DFT results

crystal, symmetry, method, remark, result, lab value
Ta3MnS6, "P6_322, hexagonal", r²SCAN, -, maximum on-site magnetic moment 4.15 μB; net magnetization 0.28 T; spin polarization ratio at the Fermi energy (absolute value) 42 %; energy of the lowest non-ferromagnetic order relative to the ferromagnetic state 18 meV per magnetic atom, -
V2SiO4, "Pmma, orthorhombic", r²SCAN, the magnetic order is undecided, maximum on-site magnetic moment 2.10 μB; net magnetization 0.00 T; energy of the lowest non-ferromagnetic order relative to the ferromagnetic state -396 meV per magnetic atom, -
MnLaSi, "Pnma, orthorhombic", HSE, the magnetic order is undecided, maximum on-site magnetic moment 4.23 μB; net magnetization 0.00 T; energy of the lowest non-ferromagnetic order relative to the ferromagnetic state -31 meV per magnetic atom, "MnLaSi (P4/nmm): ordered moment 3.27 μB (powder, for Mn, 1.4 K, neutron diffraction); MnLaSi (PbFCl type, P4/nmm): saturation moment per atom 0.08 μB"
Ti3Re2O10, P42/mnm, r2SCAN+U, -, maximum on-site magnetic moment 0.92 μB; net magnetization 0.00 T; energy of the lowest non-ferromagnetic order relative to the ferromagnetic state -186 meV per magnetic atom, -
Co59Mn20, "I-4, tetragonal", r²SCAN, -, maximum on-site magnetic moment 3.47 μB; net magnetization 2.29 T; spin polarization ratio at the Fermi energy (absolute value) 52 %; energy of the lowest non-ferromagnetic order relative to the ferromagnetic state 49 meV per magnetic atom, -
AlRu3La2, "R-3m, rhombohedral", revTPSS, the magnetic order is undecided, maximum on-site magnetic moment 0.30 μB; net magnetization 0.00 T; spin polarization ratio at the Fermi energy (absolute value) 0.00 %; energy of the lowest non-ferromagnetic order relative to the ferromagnetic state -1 meV per magnetic atom, -
MnZnCa3O6, "R-3c, rhombohedral", r²SCAN, -, maximum on-site magnetic moment 2.48 μB; net magnetization 0.00 T; energy of the lowest non-ferromagnetic order relative to the ferromagnetic state -9 meV per magnetic atom, "ordered moment 2.36 μB (for Mn, at 5 K, by neutron diffraction, on a powder)"
NiMg4Cu4O9, "C2/m, monoclinic", HSE, -, maximum on-site magnetic moment 1.68 μB; energy of the lowest non-ferromagnetic order relative to the ferromagnetic state -74 meV per magnetic atom, -
AgCu5Ge5BO18, P1, r2SCAN+U, the magnetic order is undecided, maximum on-site magnetic moment 0.70 μB; net magnetization 0.02 T; energy of the lowest non-ferromagnetic order relative to the ferromagnetic state -18 meV per magnetic atom, -
GaPt4Mn3, "I4/mmm, tetragonal", r²SCAN, -, maximum on-site magnetic moment 4.05 μB; net magnetization 0.00 T; spin polarization ratio at the Fermi energy (absolute value) 0.00 %; energy of the lowest non-ferromagnetic order relative to the ferromagnetic state -139 meV per magnetic atom, -
Ba2Ti3TaAs4O2, Pmmm, r²SCAN, the magnetic order is undecided, maximum on-site magnetic moment 0.34 μB; net magnetization 0.00 T; spin polarization ratio at the Fermi energy (absolute value) 0.00 %; energy of the lowest non-ferromagnetic order relative to the ferromagnetic state -4 meV per magnetic atom, -
Pt8Rh3Ge, "P-3m1, trigonal", r²SCAN, the magnetic order is undecided, maximum on-site magnetic moment 0.43 μB; net magnetization 0.18 T; spin polarization ratio at the Fermi energy (absolute value) 11 %; energy of the lowest non-ferromagnetic order relative to the ferromagnetic state 2 meV per magnetic atom, -